Benchmark for CuN3 (I41/amd)

Formation energy. Calculations give 0.563 eV/atom with r2SCAN+rVV10, 0.659 eV/atom with HSE06+D3 and 0.603 eV/atom with r²SCAN. In the lab it is 281 kJ/mol, or 0.728 eV per atom (formation enthalpy).